DFT results

1. PtNi2 (I4/mmm): DFT-LDA a 2.633 Å, unit cell dimension c 10.20 Å, density ρ 14.68 g/cc, mean nearest-neighbour distance 2.463 Å
2. C54 titanium disilicide, ε$_{biax}$ = +1% in the (001) plane: DFT-LDA a 4.780 Å, lattice parameter b 8.219 Å, unit cell dimension c 8.428 Å, density ρ 4.173 g/cc, mean nearest-neighbour distance 2.513 Å, shortest Ti–X distance (X in the first shell) 2.522 Å; vs experimental value: TiSi2 (Fddd): a = 4.8, b = 8.268, c = 8.552 Å (diffraction, on the paper's own axes); unstrained TiSi2 (C54, Fddd): density 4.02 g/cm³
3. cubic lithium bismuthide (Fm$\bar{3}$m), uniaxially strained by -2.25% along [111]: DFT (PBEsol) a 6.597 Å, density ρ 5.319 g/cc, mean nearest-neighbour distance 2.813 Å, shortest Li–X distance (X in the first shell) 2.812 Å, maximum distance from Li to its first-shell neighbors 2.871 Å, mean transverse normal strain 0.022 %; vs experimental value: unstrained Li3Bi (cubic, Fm-3m): a = 6.708 Å, density 5.03 g/cm³ (X-ray)
4. GeHfNZr (R3m), uniaxially strained by +3% along [0001]: DFT (PBEsol) a 3.206 Å, unit cell dimension c 20.78 Å, density ρ 9.594 g/cc, mean nearest-neighbour distance 2.384 Å, shortest N–X distance (X in the first shell) 2.197 Å, maximum distance from N to its first-shell neighbors 2.274 Å
5. B3 magnesium sulfide, uniaxially strained by -0.75% along [111]: r2SCAN meta-GGA a 5.656 Å, density ρ 2.069 g/cc, mean nearest-neighbour distance 2.446 Å, shortest Mg–X distance (X in the first shell) 2.446 Å, maximum distance from Mg to its first-shell neighbors 2.451 Å, mean transverse normal strain 0.207 %; vs experimental value: unstrained MgS (cubic, Fm-3m): density 2.68 g/cm³ (theoretical density); unstrained MgS (zincblende, F-43m): a = 5.62 Å
6. ordered Zr$_{0.8}$Ti$_{0.2}$N (R$\bar{3}$m): DFT (PBEsol) a 3.179 Å, unit cell dimension c 38.80 Å, density ρ 7.082 g/cc, mean nearest-neighbour distance 2.235 Å, shortest Zr–X distance (X in the first shell) 2.256 Å, maximum distance from Zr to its first-shell neighbors 2.273 Å
7. CuMgSe$_2$ (R3m), uniaxially strained by +2% along [0001]: DFT (PBEsol) a 3.956 Å, unit cell dimension c 20.32 Å, density ρ 4.447 g/cc, mean nearest-neighbour distance 2.424 Å, shortest Cu–X distance (X in the first shell) 2.392 Å, maximum distance from Cu to its first-shell neighbors 2.394 Å
8. Pb2BiTaO6 (Pmm2): rev-vdW-DF2 a 3.942 Å, lattice parameter b 7.975 Å, unit cell dimension c 5.394 Å, density ρ 8.817 g/cc, mean nearest-neighbour distance 2.095 Å